Calculated properties

HfGeZr2O8 in P-42m / PBE0@PBE / calculated band gap E_g 6.56 eV
ordered In₀.₅Ga₀.₅N in R3̄m, rhombohedral, (112̄0) facet, 4.7 Å film / r²SCAN0 (remark: doubtful: the run may have ended in a false, metastable or unconverged electronic or spin state) / calculated band gap E_g 0.00 eV; vs experiment: In0.5Ga0.5N (alloy, wurtzite, P63mc): band gap = 1.75 eV (film, 295 K, optical absorption)
monoclinic HfO₂ / HSE06@PBE / calculated band gap E_g 5.93 eV; vs experiment: band gap = 6.0 eV (monoclinic, approximate)
M'-YTaO4 in P2/c / PBE0@PBE / calculated band gap E_g 6.65 eV; vs experiment: band gap = 5.1 eV (powder, absorption edge and luminescence excitation)
FeCoTe₂ in Imm2, orthorhombic, (100) facet, 9.8 Å film / RPBE (remark: doubtful) / calculated band gap E_g 0.00 eV
ZrPbGeSiO8 in I-4 / LDA / calculated band gap E_g 1.37 eV
zinc-blende CdSe in F-43m, (110) surface, 11.0 Å film / HSE06@PBE / calculated band gap E_g 1.96 eV; vs experiment: bulk CdSe (zincblende, F-43m): band gap = 1.7 eV (300 K)
rutile-type CaBr₂ in P4₂/mnm, tetragonal / PBEsol / calculated band gap E_g 4.35 eV
BiSbTe₃ in R3m, rhombohedral, 2D form, 3 layers / r²SCAN+D4 / calculated band gap E_g 0.47 eV
rutile SnO2 in P42/mnm, (001) surface, 8.0 Å film / r²SCAN / calculated band gap E_g 1.06 eV; vs experiment: bulk SnO2 (P42/mnm): band gap = 3.6 eV (bulk)
α-MgH₂ in P4₂/mnm, tetragonal, (001) facet, 15.0 Å film / rev-vdW-DF2 / calculated band gap E_g 3.42 eV
TiS3 in P21/m / optB88-vdW / calculated band gap E_g 0.33 eV; vs experiment: band gap = 1.3 eV